Computed values

When AlRbO2 (Fd-3m) ((110) in-plane biaxial strain of +1.5%) is calculated with DFT-LDA, the average electron effective mass is 0.38 m0.
When GeSiO4 (P21) (on the lattice of SnSiO4) is calculated with DFT (PBE), the average electron effective mass is 0.64 m0.
When Cd2SSe (P3m1) (-0.5% biaxial strain in the (0001) plane) is calculated with DFT (PBEsol), the average electron effective mass is 0.07 m0.
We ran DFT (PBE) on a two-dimensional (2D) nanosheet of PbPS3 and found that its average electron effective mass is 0.75 m0.
When rock-salt AgBr (Fm-3m) is calculated with revPBE+D3(BJ), the average electron effective mass is 0.21 m0. Experimentally, it has an electron mass of 0.215 m_e.
When AlB2N2P (P3m1) is calculated with SCAN, the average electron effective mass is 0.39 m0.
When Ge4S2SeTe (Pm) is calculated with DFT-LDA, the average electron effective mass is 0.21 m0.
We ran DFT (PBE) on InAlY2N4 (Cm) and found that its average electron effective mass is 0.19 m0.